Q: What does PET-OMAD-S (machine-learned potential) give for Hf4ZnGaN2 in P-6m2?
A: The E_form is -1.14 eV atom⁻¹.

Task: estimate the PET-MAD-S 1.6 (machine-learned potential) result for NbZn2Sn in P4/mmm.
Answer: mean atomic volume 17.1 Å3/atom

Q: What does vdW-DF2 give for gray Se (+4.5% axial strain along [11-20] at fixed cross-section)?
A: The calculated bandgap energy is 0.69 eV.
Measurements on unstrained Se (P3121) find a band gap of 1.8 eV (298 K).

Q: What does r²SCAN give for ordered Cs2Rb2Zn0.5Hg0.5Bi2 in C2/m (P = 0.5 GPa) (remark: doubtful)?
A: The direction-averaged hole mass mh (harmonic mean) is 1.190 mₑ.

Task: estimate the SevenNet-0 (machine-learned potential) result for SrNiHgGa2 in P4/mmm.
Answer: mean atomic volume 22.9 Å3/atom

Task: estimate the N12-SX result for BaPd2Te4 in P2_1/m.
Answer: calculated bandgap energy 0.86 eV

Task: estimate the r2SCAN+rVV10 result for ZrTa2SnSe8 in P2/m (+2% uniaxial strain along [010], other dimensions held) (remark: doubtful: the cells may differ in a second way, such as a distortion that only some of them made, so their differences needn't come from the stated change).
Answer: average nearest-neighbour interatomic distance 2.605 Å, d_min(Zr–first shell) 2.681 Å and maximum first-shell bond length around zirconium 2.688 Å

Q: What does MN12-SX give for SrMgAg2Ga2 in P-3m1?
A: The density of states within about 0.2 eV of the Fermi energy is 0.312 states/eV per atom.

Task: estimate the MACE-MPA-0 (machine-learned potential) result for Sc6SiC in P2/m (remark: without LO-TO splitting).
Answer: top zone-centre optical mode 416 cm^-1

Q: What does r²SCAN give for Mo2FeB2 in P4/mbm ((110) plane strained biaxially by +2.4%)?
A: The magnetic moment per atom is 0.50 Bohr magnetons per atom.

Task: estimate the HSE result for ordered SrSb1.5As0.5P in P1.
Answer: crystallographic density Dx 4.910 g/cm^3, average nearest-neighbour interatomic distance 2.598 Å, lattice parameter a 5.015 Å, lattice parameter b 7.201 Å and lattice parameter c 7.447 Å

Task: estimate the mBJ result for TiSiO4 in Cmmm.
Answer: direction-averaged hole mass mh (harmonic mean) 2.039 mₑ

Q: What does PET-MAD-S 1.6 (machine-learned potential) give for TiMoRu2 in P4/mmm?
A: The C44 is 81.39 GPa, the Poisson's ratio (Voigt–Reuss–Hill average) is 0.333, the polycrystalline longitudinal elastic wave velocity vl is 5.430 km/s, the transverse wave speed cT in a polycrystalline solid is 2.718 km/s and the Debye temperature derived from elastic moduli is 371.3 K.

Task: estimate the HISS result for B2 FeAl (ε_[110] = +1%, uniaxial).
Answer: calculated bandgap energy 0.00 eV
In the lab, unstrained FeAl (Pm-3m) shows a band gap of 0 eV (metallic, no gap).

Q: What does mTASK give for YAl2CNO in R-3m (with the lattice vectors of ScAl2CNO)?
A: The calculated smallest valence-to-conduction band gap at the same k-point is 1.628 eV.

Task: estimate the r²SCAN result for In2Ga5P6Sb in R3m.
Answer: calculated bandgap energy 0.29 eV

Task: estimate the r²SCAN result for Sc3TiSn2N2 in P3m1.
Answer: lattice parameter a 3.246 Å, lattice parameter c 14.22 Å, crystallographic density Dx 5.733 g/cm^3, average nearest-neighbour interatomic distance 2.401 Å, d_min(N–first shell) 2.156 Å and maximum first-shell bond length around nitrogen 2.225 Å

Q: What does GGA-PBEsol give for BaCu2O2 in I4_1/amd?
A: The mean atomic volume is 16.0 Å3/atom.
When BaCu2O2 (I41/amd) is measured, the volume is 16.48 Å³/atom (diffraction).

Task: estimate the r²SCAN result for La2Ga2In2O in I4/mmm.
Answer: mean atomic volume 24.9 Å3/atom

Q: What does MACE-MPA-0 (machine-learned potential) give for Fe2AsCl in R3m?
A: The C44 is 26.39 GPa, the Poisson's ratio (Voigt–Reuss–Hill average) is 0.296, the polycrystalline longitudinal elastic wave velocity vl is 4.143 km/s, the transverse wave speed cT in a polycrystalline solid is 2.230 km/s and the Debye temperature derived from elastic moduli is 287.3 K.

Task: estimate the HSE result for GdSbO4 in P2/c (remark: doubtful: it includes the strain energy of another functional's geometry).
Answer: E_form -2.42 eV atom⁻¹

Q: What does SevenNet-0 (machine-learned potential) give for MgAg2TeSe4 in Imma?
A: The isotropic shear modulus μ (Hill approximation) is 14.37 GPa, the Hill-averaged Young's modulus is 39.42 GPa, the Poisson's ratio (Voigt–Reuss–Hill average) is 0.372, the polycrystalline longitudinal elastic wave velocity vl is 3.389 km/s, the transverse wave speed cT in a polycrystalline solid is 1.531 km/s and the Debye temperature derived from elastic moduli is 180.4 K.

Q: What does r²SCAN give for Sc4Pd3Au in Pm?
A: The density of states within about 0.2 eV of the Fermi energy is 0.627 states/eV per atom.

Q: What does MS-B86bl give for Ti4O5 in I4/m?
A: The density of states within about 0.2 eV of the Fermi energy is 0.433 states/eV per atom.